Calculated properties

| crystal | space group | case | theory | result | experimental value |
|---|---|---|---|---|---|
| SrZn2As2 | I4/mmm | - | HSEsol | magnetic moment 0.00 μB per atom | - |
| monoclinic FeLiO<sub>8</sub>S<sub>2</sub> | - | - | r²SCAN | V/N 11.3 Å^3/atom | - |
| SnTi<sub>5</sub> | Cmmm | - | r²SCAN | bulk elastic modulus 114 GPa | - |
| AgCrF<sub>5</sub> | Pmmm | - | r2SCAN+U | density ρ 4.34 g cm⁻³; density of states at the Fermi energy 0.035 per eV per atom | - |
| quadruple perovskite CeCr<sub>4</sub>Cu<sub>3</sub>O<sub>12</sub> | - | - | r2SCAN+U | V/N 9.7 Å^3/atom | - |
| Li<sub>4</sub>O<sub>8</sub>TcV | F-43m | - | r²SCAN | magnetic moment 0.00 μB per atom | - |
| YbCO | C2/m | - | r2SCAN+rVV10 | formation enthalpy -1.89 eV per atom | - |
| AlCoGa<sub>2</sub>Ru<sub>2</sub> | P4/mmm | - | r²SCAN | density ρ 9.20 g cm⁻³; energy relative to competing phases 50 meV per atom; cohesive energy per atom 4.84 eV per atom; density of states at the Fermi energy 0.66 per eV per atom | - |
| Li<sub>2</sub>O<sub>4</sub>RbTa | Ama2 | - | r²SCAN | formation enthalpy -2.59 eV per atom | - |
| BiF<sub>7</sub>Zr | Cmcm | - | r²SCAN | V/N 18.8 Å^3/atom | - |
| caesium hexafluorozirconate | Pn-3m | - | GGA-PBE | V/N 37.8 Å^3/atom | Cs2ZrF6 (P-3m1): volume = 19.81 Å³/atom (diffraction) |
| manganese tungsten oxide | Cmcm | double counting: following, kelvin: 600 | PBEsol+DMFT at 600 K, paramagnetic | E<sub>g</sub> (DMFT, paramagnetic) 3.5 eV; largest dynamically screened local magnetic moment along a single axis in the paramagnetic phase (DMFT) 4.8 μ_B; largest DMFT instantaneous local moment m<sub>inst</sub> along the spin quantisation axis 4.84 μ_B | - |